monoclinic V2CaO6 [C2/m] by SCAN => lattice parameter a 9.993 Å, cell parameter along the b axis 3.631 Å, cell parameter along the c axis 7.110 Å, ∠(a, c) 103.84 deg; vs observed: a = 10.049, b = 3.671, c = 7.033 Å (powder XRD, on the paper's own axes)
tetragonal CuAg3S2 [I41/amd] by r²SCAN => calculated direct band gap 0.47 eV; vs observed: band gap 1.05 eV (jalpaite, 298 K, direct)
andradite (Fe2Ca3Si3O12) by r²SCAN0 => bulk modulus B 165 GPa; vs observed: bulk modulus 157 GPa (andradite garnet, adiabatic)
rock-salt NaBr [Fm-3m] by GGA-PBE (remark: of the electrons alone, at long wavelengths) => refr. index 1.68, optical birefringence 0.000; vs observed: refractive index 1.615 (n infinity, electronic long-wavelength limit)
orthorhombic RbTiO5P [Pna21] by HSE06+D3 => lattice parameter a 12.858 Å, cell parameter along the b axis 6.462 Å, cell parameter along the c axis 10.453 Å; vs observed: a = 12.963, b = 6.503, c = 10.562 Å (293 K, diffraction, on the paper's own axes)
VOCl [Pmmn] by RPBE (remark: it relaxed far from the starting structure) => E_f -1.72 eV/atom; vs observed: formation enthalpy -600 kJ/mol (298.15 K)
BIBO (BiB3O6) by optB88-vdW => E_f -2.32 eV/atom
LaIn3 [Pm-3m] by r²SCAN+rVV10 => lattice parameter a 4.737 Å; vs observed: a = 4.732 Å